Computed values

Task: estimate the DFT (PBEsol) result for the (111) surface of NaTh3 (Pm-3m) (d_slab = 5.7 Å).
Answer: calculated bandgap energy 0.00 eV

Experiment gives CdSe (P63mc) a band gap of 1.74 eV (α, 298 K).
Q: What does hybrid DFT (HSE06) give for hexagonal CdSe?
A: The calculated bandgap energy is 1.64 eV.

Task: estimate the DFT (PBEsol) result for the (010) surface of Ti3MoN2 (Imm2) (d_slab = 6.2 Å).
Answer: calculated bandgap energy 0.00 eV

Q: What does DFT (PBE) give for the (100) surface of ZrRuNiSi2 (I-4m2) (d_slab = 5.8 Å)?
A: The calculated bandgap energy is 0.00 eV.

When Ga2O3 (C2/m) is measured, the band gap is 4.9 eV (bulk).
Q: What does DFT-LDA give for beta-Ga2O3?
A: The calculated bandgap energy is 2.45 eV.

Q: What does DFT (PBE) give for the (11-20) surface of HfZrN2 (P-6m2) (d_slab = 6.2 Å)?
A: The calculated bandgap energy is 0.00 eV.

Experimentally, MgZn2O3 (alloy, P63mc) has a band gap of 3.99 eV (film, optical transmission).
Q: What does HSE06@PBE give for the (010) surface of MgZn2O3 (Imm2) (d_slab = 14.7 Å)?
A: The calculated bandgap energy is 3.24 eV.

Q: What does PBE0@PBE give for the (11-20) surface of CdBeSeTe (P3m1) (d_slab = 6.2 Å)?
A: The calculated bandgap energy is 3.43 eV.

Task: estimate the hybrid DFT (HSE06) result for the (11-20) surface of Mg4SiGe (R-3m) (9.0 Å film).
Answer: calculated bandgap energy 0.94 eV

Q: What does LAK give for WMoTe4 (P-6m2)?
A: The calculated bandgap energy is 0.88 eV.

Task: estimate the HSE06@PBE result for Lu2TaNbO8 (P2).
Answer: calculated bandgap energy 5.64 eV

Q: What does HSE06@PBE give for InGa2Al3Sb6 (Cm)?
A: The calculated bandgap energy is 1.03 eV.

Q: What does HSE06@PBE give for scheelite-type BaWO4 (I41/a)?
A: The calculated bandgap energy is 6.43 eV.

Q: What does DFT (PBE) give for the (11-20) surface of GaAlPSb (R3m) (d_slab = 8.3 Å)?
A: The calculated bandgap energy is 0.95 eV.

When bulk Ga2S3 (Cc) is measured, the band gap is 3.2 eV.
Q: What does DFT (PBE) give for the (11-20) surface of Ga2S3 (R-3) (d_slab = 12.4 Å) (remark: doubtful: the cells may differ in a second way, such as a distortion that only some of them made, so their differences needn't come from the stated change)?
A: The calculated bandgap energy is 1.65 eV.

Task: estimate the HSEsol result for a 2D form of BiSbSe2I2 (P21/m) (2L).
Answer: calculated bandgap energy 2.00 eV

Task: estimate the optB88-vdW result for the (010) surface of NiCu5 (Cmmm) (d_slab = 21.2 Å).
Answer: calculated bandgap energy 0.00 eV

In the lab, bulk Si (crystalline, Fd-3m) shows a band gap of 1.1 eV.
Q: What does DFT (PBE) give for the (111) surface of Si-I (H-capped slab of thickness 6.3 Å)?
A: The calculated bandgap energy is 1.44 eV.

Experimentally, CaTe (Fm-3m) has an optical gap of 4.1 eV.
Task: estimate the HSE06@PBE result for B1 CaTe.
Answer: calculated bandgap energy 2.32 eV

Q: What does DFT (r2SCAN) give for NaLiCO3 (C2/m)?
A: The calculated bandgap energy is 5.15 eV.

Task: estimate the HSE06@PBE result for YGaO3 (R-3c).
Answer: calculated bandgap energy 5.76 eV

Task: estimate the HSE06@PBE result for a thin (110)-oriented layer of InAs (around 9 angstroms thick, outermost arsenic swapped out for phosphorus).
Answer: calculated bandgap energy 1.46 eV

In the lab, bulk TeO2 (amorphous) shows an optical gap of 3.44 eV.
Task: estimate the HSE03 result for the (010) surface of γ-TeO2 (d_slab = 7.7 Å).
Answer: calculated bandgap energy 3.97 eV

Task: estimate the DFT-LDA result for Sb2SSeI2 (Pmc21).
Answer: calculated bandgap energy 1.18 eV

Q: What does DFT (PBEsol) give for Hf2SnGeSi2N8 (Pm)?
A: The calculated bandgap energy is 1.57 eV.

Q: What does HSE03 give for Hg2SSe (P3m1)?
A: The calculated bandgap energy is 0.00 eV.

Q: What does DFT (r2SCAN) give for the (110) surface of TiAg (P4/nmm) (8.0 Å film)?
A: The calculated bandgap energy is 0.00 eV.

Task: estimate the HSE06@PBE result for CdHg3I8 (Pmm2).
Answer: calculated bandgap energy 2.11 eV

Q: What does HSE06@PBE give for the (11-20) surface of HfSiC2 (R3m) (8.2 Å film)?
A: The calculated bandgap energy is 1.47 eV.

When bulk ThRhSi3 (tI10, I4mm) is measured, the band gap is 0 eV (a metal, no gap).
Q: What does r2SCAN+SOC give for the (100) surface of ThRhSi3 (I4mm) (d_slab = 8.5 Å)?
A: The calculated bandgap energy is 0.00 eV.

Q: What does DFT (r2SCAN) give for spinel CuCrTiS4 (Imma)?
A: The calculated bandgap energy is 0.00 eV.

Task: estimate the DFT-LDA result for TiW2MoSe4Te3S (Pm).
Answer: calculated bandgap energy 0.00 eV